Simulation summary

crystal; space group; system; functional; remark; result; expt.
delafossite CuFeO2; R-3m; -; HSE06; -; "κ-weighted median phonon MFP (HSE06, BTE, 300 K) 125.9 nm; τ_4ph⁻¹/τ_tot⁻¹ for heat-carrying phonons at T = 300 K (HSE06, Boltzmann equation) 10.5 %"; -
MnSr4As4 (110) surface; P4_2/nmc, tetragonal; -; r2SCAN; -; surface energy γ 0.45 J m⁻²; -
α-LiFeO2-type InLiO2; -; -; HSE06; -; magnetization M 0.00 μB per atom; -
9R Li; R-3m, rhombohedral; -; rev-vdW-DF2; -; calculated band gap 0.00 eV; band gap = 0 eV (a metal, no gap)
Rh4ZnSi2; C2/m; (201) surface; r2SCAN; -; WF 4.62 eV; -
Fe5SiB2; I4/mcm, tetragonal; -; r2SCAN; -; "shear modulus of elasticity 127 GPa; elastic modulus 316 GPa"; -
Al7GaO12; R-3, rhombohedral; -; DD-r2SCANH with spin-orbit coupling; -; calculated band gap 9.35 eV; -
TlPd6Mg; I4mm, tetragonal; -; r2SCAN; -; "shear modulus of elasticity 41 GPa; elastic modulus 113 GPa"; -
Sn2Mg4Na; P4_2/mnm, tetragonal; -; r2SCAN; -; "shear modulus of elasticity 19 GPa; elastic modulus 49 GPa"; -
Ga4Ca2Sr; Immm, orthorhombic; spin-orbit: if heavy; r2SCAN; -; r2SCAN resistivity of a square wire of width 8 nm at 300 K, including any spin-orbit correction 45.3 uOhm cm; -
TlCu2La2; P4/mbm, tetragonal; -; r2SCAN; -; E_f -0.31 eV/atom; -
BiCa2H2; I4/mmm, tetragonal; -; HSE06; -; magnetization M 0.00 μB per atom; -
Co3Fe2Ge; P-3m1, trigonal; -; r2SCAN; -; magnetization M 1.83 μB per atom; -
V2In2O7; C2/m, monoclinic; -; r2SCAN+U; without scattering by spins; "lattice thermal conductivity along the a axis at 300 K from the Boltzmann transport equation with r2SCAN+U 4.51 W m⁻¹ K⁻¹; lattice contribution to the thermal conductivity along b at 300 K (Peierls–Boltzmann equation, r2SCAN with a Hubbard U correction) 4.35 W m⁻¹ K⁻¹; r²SCAN+U Boltzmann transport lattice thermal conductivity κ_lat along [001] at 300 K 4.62 W m⁻¹ K⁻¹; lattice thermal conductivity along the most conductive direction at 300 K (BTE, r2SCAN+U) 4.70 W m⁻¹ K⁻¹; r2SCAN+U BTE mean phonon thermal conductivity at 300 K neglecting phonon-isotope scattering 4.48 W m⁻¹ K⁻¹"; -
Ir2ThGe2; P4/nmm, tetragonal; -; r2SCAN; -; "crystallographic density D_x 13.78 g cm⁻³; signed distance to the hull of all other phases (positive above) -79 meV per atom; cohesive energy 6.48 eV/atom; electronic density of states at the Fermi level N(E_F) 0.55 per eV per atom"; -
Y5BS4; C2/m; -; r2SCAN; -; magnetization M 0.00 μB per atom; -